| Compound | Symmetry | System | measured | Method | Remark | Result |
|---|---|---|---|---|---|---|
| BaSrTi2O6 | Pm | +1.5% uniaxial strain along [100] | - | LDA+U | doubtful | hole effective mass m<sub>h</sub>* harmonically averaged over directions 1.206 m_e |
| VSi | Amm2 | +0.5% uniaxial strain along [001] | - | PBE | - | unit-cell parameter a 3.885 Å; cell parameter along the b axis 2.979 Å; cell length c 4.573 Å; volumetric mass density 4.959 g/cm³; nearest-neighbor distance averaged over all atoms 2.532 Å; d<sub>min</sub>(Si–first shell) 2.532 Å |
| ordered Sn<sub>0.25</sub>Ge<sub>0.375</sub>Si<sub>0.375</sub> | R3m | - | - | PBE | doubtful | density of states N(E) averaged over approximately E<sub>F</sub> ± 0.2 eV 0.041 states/eV per atom |
| 2H-carborundum | - | -0.5% uniaxial strain along [0001] | - | Vashishta (force field) | - | energy relative to the unstrained structure 0.236 meV per atom; uniaxial tensile stress (negative in compression) -1.474 GPa |
| Pb<sub>2</sub>ZrTiO<sub>6</sub> (lead zirconate titanate 50/50) | P4mm | - | - | MACE-MPA-0 (machine-learned potential) | - | average volume per atom 14 Å3/atom |
| Ga3P2N | Cc | - | - | HSE06@PBE | - | calculated bandgap energy 1.7 eV |
| Ruddlesden-Popper dibarium stannate | I4/mmm | +1.5% biaxial strain in the (110) plane | unstrained Ba2SnO4 (I4/mmm): volume 16.17 Å³/atom (diffraction) | rigid-ion Morse (force field) | - | average volume per atom 17 Å3/atom |
| CoPtFe | I4mm | - | - | PET-OMat-S (machine-learned potential) | - | enthalpy of formation -0.1 eV per atom |